Calculated properties

1. Pt5TiGe3 (Amm2, No. 38): vdW-DF2 (remark: doubtful: it includes the strain energy of another functional's geometry) formation energy per atom -0.23 eV per atom
2. La2AgAuIn4 (Amm2, No. 38): HSE06 calculated energy gap 0.00 eV
3. Au2ZnSiS2Te2 (C2, No. 5): HSE06 calculated energy gap 2.04 eV
4. V2CrMn (P4/mmm, No. 123): PET-OMat-S (machine-learned potential) lowest zone-center optical phonon frequency (negative if imaginary) 205.4 cm-1
5. Pt3Al (I4/mmm, No. 139): r²SCAN mass density 17.02 g/cc, ⟨dNN⟩ 2.750 angstrom, a-axis length 3.951 angstrom, c 7.654 angstrom, mean distance between the platinum site and the 12 closest atoms 2.765 angstrom [experimental value: Pt3Al (phase not stated): density = 17.453 g/cm³ (X-ray)]
6. Ni3PtCu3 (R3m, No. 160): GGA-PBEsol density of states within about 0.2 eV of the Fermi energy 1.072 states/eV per atom, spin polarisation of the electronic states near the Fermi level -43.82 %, largest single-site spin moment (m_max) 0.462 μ_B
7. ordered Ga0.875Al0.125Te0.25Se0.75 (P3m1, No. 156), uniaxially strained by +2% along [1-100]: rev-vdW-DF2 strain energy per atom 2.209 meV per atom, σ (uniaxial, tension positive) 1.500 GPa
8. C12H14Cl2N2O8 (P-1, No. 2), P = 4.5 GPa: r2SCAN+D3(BJ) volume 8.3 Å³/atom [experimental value: C12H14Cl2N2O8 (P-1) at ambient pressure: volume = 10.17 Å³/atom (120 K, diffraction)]
9. ordered Hf0.5Ti0.5PdGe2 (P4mm, No. 99): r²SCAN formation energy per atom -0.48 eV per atom
10. C5H4As2O3Se2 (P-1), at 2 GPa: rVV10 volume 13.5 Å³/atom
11. Li12As2BiP (Imm2, No. 44), uniaxially strained by -1.2% along [010]: GGA-PBEsol calculated minimum vertical band gap 1.225 eV
12. TiCo4Al3 (P4/mmm): r²SCAN volume 11.7 Å³/atom
13. NaCN (Cc), at 0.5 GPa: HSE06 calculated energy gap 6.64 eV
14. potassium aluminate (Pbca, No. 61), +0.8% biaxial strain parallel to (001): GGA-PBEsol strain energy per atom 0.541 meV per atom, mean in-plane stress σ∥ (positive = tensile) 0.756 GPa
15. Co3PtSe4S4 (C2/m): r2SCAN+rVV10 mass density 6.625 g/cc, ⟨dNN⟩ 2.292 angstrom, a-axis length 9.785 angstrom, unit-cell edge length b 6.947 angstrom, c 7.681 angstrom, interaxial angle β in the conventional cell 128.4 degrees
16. CaIn2Te4 (I422, No. 97), -3% biaxial strain parallel to (001): HSE06 a-axis length 7.986 angstrom, c 7.159 angstrom, mass density 5.674 g/cc, ⟨dNN⟩ 2.889 angstrom, shortest In nearest-neighbour distance 2.803 angstrom, largest In–ligand distance in the first coordination shell 2.803 angstrom
17. In3Ga3NSb5 (Pmm2, No. 25): r²SCAN formation energy per atom 0.17 eV per atom
18. SnCl2F (I4/mmm): AM05 calculated minimum vertical band gap 1.625 eV
19. Li5CoSeO2 (P4/mmm, No. 123): GGA-PBEsol mass density 2.907 g/cc, ⟨dNN⟩ 1.981 angstrom, a-axis length 3.960 angstrom, c 7.451 angstrom, mean distance between the lithium site and the 2 closest atoms 1.989 angstrom
20. BaSeP2O8 (C2/m), -3% biaxial strain in the (001) plane: HSE06 calculated minimum vertical band gap 4.264 eV, strain energy per atom 13.75 meV per atom, mean in-plane stress σ∥ (positive = tensile) -5.016 GPa
21. MoCu3 (Pmmn, No. 59): GGA-PBEsol volume 12.4 Å³/atom
22. YIn2AlN4 (I4/mmm, No. 139): r²SCAN a-axis length 4.694 angstrom, c 8.894 angstrom, mass density 6.805 g/cc, ⟨dNN⟩ 2.149 angstrom
23. POF (P21, No. 4), uniaxially strained by +2.4% along [001]: HSE06+D3 a-axis length 4.749 angstrom, unit-cell edge length b 4.411 angstrom, c 5.126 angstrom, mass density 2.145 g/cc, ⟨dNN⟩ 1.593 angstrom, shortest O nearest-neighbour distance 1.605 angstrom
24. CoPtPdNi5 (P4/mmm, No. 123), uniaxially strained by +1% along [110]: GGA-PBEsol a-axis length 3.687 angstrom, c 6.857 angstrom, mass density 11.65 g/cc, ⟨dNN⟩ 2.469 angstrom, shortest Ni nearest-neighbour distance 2.427 angstrom, largest Ni–ligand distance in the first coordination shell 2.619 angstrom